DFT results

Crystal  Symmetry  Case  Functional  Remark  Atomic volume [Å^3/atom]  lab value
NiCo2YB  P4/mmm  -  HISS  doubtful: a missing or small moment may come from starting with too little spin, or none  12  -
Nb2Zr3HfN6  P-6m2  -  GGA-PBEsol  -  11  -
Al3Zn2Ba  P6/mmm  -  r²SCAN  -  21  -
SnCaTe2  R-3m  -  PET-OMat-S (machine-learned potential)  -  33  -
Nb3Rh  Pm-3n  +1.5% biaxial strain in the (001) plane  DFT-LDA  -  17  unstrained Nb3Rh (Pm-3n): volume 16.73 Å³/atom (diffraction)
HfZrCS  P-6m2  -  r²SCAN  -  15  -
silver thioaluminate (AgAlS2)  R-3m  -  GGA-PBEsol  -  19  AgAlS2 (P3m1): volume 18.14 Å³/atom (diffraction)
TiHfSe2Te2  P2/m  -  rVV10  -  27  -
GaCoBa2  R3m  under uniaxial strain of +1% in the [11-20] direction  GGA-PBEsol  -  33  -
Cs2KP  Fm-3m  -  r²SCAN  -  39  -
LaYSe4  C2/m  -  PET-OMAD-S+D3(BJ) (machine-learned potential)  -  26  -
TiO2  P3221  -  r²SCAN  -  20  TiO2 (P42/mnm): volume 10.41 Å³/atom (diffraction)
GaIn2P2Sb  P1  -  CAM-B3LYP  -  26  -
In4AlAsSb4  R3m  -  PET-MAD-S 1.6+D3(BJ) (machine-learned potential)  -  32  -
Mg2AgAl  P63/mmc  -  PET-OMat-S (machine-learned potential)  -  20  -
GaAl4P4As  R3m  -  GGA-PBEsol  -  21  -